Calculated properties

formula & space group & case & method & remark & result & experimental value \\
\hline
vanadium molybdenum carbide (VMoC2) & R-3m & - & PET-OMAD-S (machine-learned potential) & - & enthalpy of formation -0.24 eV atom⁻¹ & - \\
Ni4Pt3Ge3Si & P3m1 & - & r2SCAN & doubtful & unit cell dimension c 11.88 Å & - \\
NaAuTe & P63/mmc & (11-20) surface, 4.7 Å film & PBE+D4 & - & electron affinity (EA) 3.00 eV & - \\
NbSiC2 & P63mc & neutral C-on-Si antisite, 32-atom cell, from the pure elements & PET-MAD-S 1.6 (machine-learned potential) & - & defect formation energy 4.86 eV & - \\
Cd3SeTe2 & Imm2 & (010) facet, d_slab = 6.7 Å & r2SCAN & - & ionization potential 5.67 eV & - \\
Ga3P2As & I-4m2 & (100) facet, d_slab = 7.8 Å & PBE & - & ionization potential 5.18 eV & - \\
YNi2Si2 & I4/mmm & (100) surface, 7.8 Å film & r2SCAN & - & E_vac − E_F 4.24 eV & - \\
hafnium tantalum silicide (HfTaSi2) & P4/mmm & neutral Hf vacancy (V_Hf), relative to the pure elements, supercell of 32 atoms & optB88-vdW & doubtful: it includes the strain energy of another functional's geometry & defect formation energy 2.81 eV & - \\
CsCl-type RbBr & Pm-3m & - & PBE & - & volume per atom 37.1 A^3/atom & RbBr (Fm-3m): volume 40.65 Å³/atom (diffraction) \\
white tin (Sn) & - & substitutional Al impurity (Al_Sn), with 12.5% aluminum & PBEsol & - & D(E) averaged from about 0.4 eV below to about 0.4 eV above E_F 0.500 states/eV per atom & - \\
phi-In2Ag & - & (101) facet, d_slab = 8.9 Å & PBE & doubtful & D(E) averaged from about 0.2 eV below to about 0.2 eV above E_F 0.390 states/eV per atom & - \\
barium strontium lead oxide (BaSr2PbO) & P4/mmm & - & PBEsol & - & highest Gamma-point phonon wavenumber of the calculated cell 254.6 cm⁻¹; Ba3PbO–Sr3PbO mixing energy (Pm-3m endmembers as reference) 23.16 meV/atom & - \\
LaYAl2O6 & R32 & - & PBE & doubtful & harmonic mean of the directional hole effective masses 1.023 m0 & - \\
Ga2Al2PN3 & I-42m & - & PET-OMat-S (machine-learned potential) & - & volume per atom 13.3 A^3/atom & - \\
cobalt copper iron oxide (CoCuFe4O8) & F-43m & - & PBEsol & - & volume per atom 9.3 A^3/atom & - \\
InGa3O6 & R3 & neutral In-on-Ga antisite (site 2 of 3), 40-atom cell, from the pure elements & LDA & doubtful: it includes the strain energy of another functional's geometry & defect formation energy 0.91 eV & - \\
In3Ga5Sb8 & Pm & neutral Ga vacancy (site 3 of 5), 32-atom cell, from the pure elements & MACE-MPA-0 (machine-learned potential) & - & defect formation energy 1.26 eV & - \\
Na4Ag2SbAs & Amm2 & - & PBE & - & density 4.158 g/cm³; average nearest-neighbor distance ⟨d_NN⟩ 2.866 Å; lattice constant a 5.769 Å; lattice parameter b 9.125 Å; unit cell dimension c 7.653 Å; Sb–neighbour distance averaged over the 2 closest atoms 2.722 Å & - \\
yttrium titanium aluminum nitride (YTi2AlN4) & P-42m & - & PBEsol & - & D(E) averaged from about 0.4 eV below to about 0.4 eV above E_F 0.495 states/eV per atom; Y3AlN4–Ti3AlN4 mixing energy (P-43m endmembers as reference) 57.55 meV/atom & - \\
ordered Si0.5Ge0.5O2 & I4_1md & (110) facet, d_slab = 8.6 Å & PBE & - & computed VBM–CBM gap 3.01 eV & - \\
Ga3YN4 & P-43m & - & PBE & - & computed maximum gap around the Fermi energy 1.424 eV; computed energy gap between occupied and unoccupied states 1.424 eV & - \\
ordered Cd0.5Hg0.5Te & R3m & (11-20) facet, d_slab = 6.9 Å & PBEsol & - & electron affinity (EA) 4.02 eV & - \\
aluminum niobium oxide (AlNbO4) & Pbcn & neutral interstitial O (O_i), relative to the pure elements, supercell of 48 atoms & PBE & doubtful: it includes the strain energy of another functional's geometry & defect formation energy 2.79 eV & - \\
Cd3ZnTe2Se2 & Cmm2 & neutral Zn vacancy, 32-atom cell & PBE & - & avg. 1NN radial relaxation around the defect (+ outward, − inward) -0.117 Å; greatest distance moved by any host atom 0.260 Å & - \\
tungsten zirconium silicide (WZrSi2) & - & film, in (010) orientation,, slab thickness of about 10 Å, indexed in the ordered cell, Zr atoms nearest the surface replaced with V & PBE & - & total magnetic moment per atom 0.17 μB/atom & - \\
GaSBr & Pmmn & - & LDA & - & computed VBM–CBM gap 1.27 eV & - \\
AgKCsSbCl6 & F-43m & - & PET-MAD-S 1.6+D3(BJ) (machine-learned potential) & - & highest Gamma-point phonon wavenumber of the calculated cell 282.9 cm⁻¹ & - \\
titanium silicide (TiSi) & Cmmm & - & PBE & - & lattice constant a 3.641 Å; lattice parameter b 4.228 Å; unit cell dimension c 3.801 Å; density 4.310 g/cm³; average nearest-neighbor distance ⟨d_NN⟩ 2.632 Å; shortest interatomic distance d_min 2.632 Å & TiSi (Pnma): density 4.21 g/cm³ (X-ray) \\
Al2CTe & R3m & - & SevenNet-0 (machine-learned potential) & - & C44 10.82 GPa & - \\
Pd2GaSb & Pmn21 & - & PBE & doubtful: it includes the strain energy of another functional's geometry & enthalpy of formation -0.49 eV atom⁻¹ & - \\
strontium magnesium iron hydride (SrMg2FeH8) & P-3m1 & - & PBEsol & - & computed min. direct gap 1.692 eV & - \\
TaNbMo3 intermetallic & R3m & (11-20) facet, d_slab = 4.5 Å & PBE & - & average nearest-neighbor distance ⟨d_NN⟩ 2.575 Å; film thickness t from the outermost nuclear positions 2.231 Å; shortest interatomic distance d_min 2.501 Å & - \\